First-principles data

| formula | space group | system | method | remark | volume [Å3/atom] | observed |
|---|---|---|---|---|---|---|
| CuLi$_{4}$AsF$_{3}$ | P6/mmm, no. 191 | - | PET-OMat-S (machine-learned potential) | - | 13.2 | - |
| zincblende SiC | - | at 7.5 GPa | PET-MAD-S 1.6 (machine-learned potential) | - | 10.0 | SiC (F-43m) at ambient pressure: volume 10.35 Å³/atom (diffraction) |
| Sn$_{3}$Ag | Cmmm, no. 65 | - | SevenNet-l3i5 (machine-learned potential) | - | 25.8 | - |
| 2H delafossite AlCuO$_{2}$ | - | -3.6% biaxial strain in the (0001) plane | rigid-ion Morse (force field) | - | 9.2 | unstrained AlCuO2 (P63/mmc): volume 9.99 Å³/atom (diffraction) |
| Ti$_{3}$ZrSi$_{4}$ | Pmm2, no. 25 | - | DFT-PBEsol | - | 15.2 | - |
| Zn$_{3}$Ge$_{3}$P$_{4}$Cl$_{4}$ | Imm2, no. 44 | - | SevenNet-0 (machine-learned potential) | doubtful: it relaxed to a cell whose proportions differ from the given one's by over 8% | 21.4 | - |
| Pt$_{3}$TiSi$_{4}$ | Pm, no. 6 | -2.25% biaxial strain in the (001) plane | DFT-r2SCAN | - | 15.0 | - |
| W$_{5}$Mo$_{3}$N$_{8}$ | P$\bar{3}$m1, no. 164 | - | PET-OMat-S (machine-learned potential) | doubtful: the cells may differ in a second way, such as a distortion that only some of them made, so their differences needn't come from the stated change | 10.1 | - |
| MoVO$_{5}$ | Amm2, no. 38 | - | DFT-PBE | - | 12.5 | MoVO5 (P4/n): volume 13.30 Å³/atom (diffraction) |
| Ta5Ge3 | I4/mcm | +1.5% biaxial strain in the (001) plane | PET-OMat-S (machine-learned potential) | - | 17.1 | - |
| HfSiO$_{4}$ | P2$_{1}$/c, no. 14 | - | SevenNet-l3i5 (machine-learned potential) | - | 10.1 | HfSiO4 (I41/amd): volume 10.73 Å³/atom (diffraction) |
| HfSSe | P$\bar{3}$m1, no. 164 | - | DFT (LDA) | - | 22.0 | - |
| SiGe | P3m1 | - | GFN1-xTB (tight binding) | - | 23.1 | - |
| TiHfSi$_{2}$ | Pmc2$_{1}$, no. 26 | +1.5% biaxial strain in the (001) plane | CHGNet 0.3.0 (machine-learned potential) | - | 16.3 | - |
| Sc3TiN4 | Pm-3m | -0.75% biaxial strain in the (110) plane | PET-OMAD-S (machine-learned potential) | - | 10.5 | - |
| Al$_{4}$ZnMgO$_{8}$ | F$\bar{4}$3m, no. 216 | - | SevenNet-0 (machine-learned potential) | - | 9.7 | - |
| In$_{4}$YN$_{5}$ | I4/m, no. 87 | +1.5% biaxial strain in the (001) plane | PET-MAD-S 1.6 (machine-learned potential) | - | 13.3 | - |
| K$_{2}$BrCl | P4/mmm, no. 123 | - | DFT-PBE | - | 30.8 | - |
| MoCrN$_{2}$ | P$\bar{3}$m1, no. 164 | - | DFT-PBEsol | - | 8.9 | - |
| GeGa$_{4}$Te$_{7}$ | P$\bar{3}$m1, no. 164 | - | rev-vdW-DF2 | - | 26.9 | - |
| Al$_{2}$InSc$_{2}$N$_{5}$ | C2/m, no. 12 | -1% biaxial strain in the (010) plane | PET-OMat-S (machine-learned potential) | - | 10.5 | - |
| GaS | R3m, no. 160 | +1.2% uniaxial strain along [0001] | PET-OMAD-S+D3(BJ) (machine-learned potential) | - | 20.4 | unstrained GaS (P63/mmc): volume 21.57 Å³/atom (diffraction) |
| MoTiSr$_{2}$O$_{6}$ | P4/mmm, no. 123 | - | CHGNet 0.3.0 (machine-learned potential) | - | 13.0 | - |
| Sc$_{2}$O$_{3}$ | Pna2$_{1}$, no. 33 | - | CHGNet 0.3.0 (machine-learned potential) | - | 12.6 | Sc2O3 (Ia-3): volume 11.96 Å³/atom (diffraction) |
| GaAl$_{3}$P$_{4}$ | P$\bar{4}$3m, no. 215 | - | GFN1-xTB (tight binding) | - | 21.7 | - |
| Ga3B3N5As | P3m1 | at 0.5 GPa | r2SCAN+rVV10 | - | 10.0 | - |
| B3 MgSe | - | - | DFT-PBE | - | 26.9 | - |
| Al$_{3}$Ga$_{3}$In$_{2}$N$_{8}$ | Pm, no. 6 | - | PET-OMAD-S (machine-learned potential) | - | 12.0 | - |
| Al$_{2}$NiRu | P4/mmm, no. 123 | -3% biaxial strain in the (001) plane | DFT-PBEsol | - | 12.1 | - |
| Co$_{3}$RhRu$_{4}$ | Pmm2, no. 25 | - | SevenNet-l3i5 (machine-learned potential) | - | 12.9 | - |
| ScRbSiO$_{4}$ | P6$_{3}$, no. 173 | - | DFT-PBE | - | 18.1 | - |
| Pt$_{4}$SiGe$_{3}$ | Pm, no. 6 | +3% biaxial strain in the (001) plane | DFT-r2SCAN | - | 16.6 | - |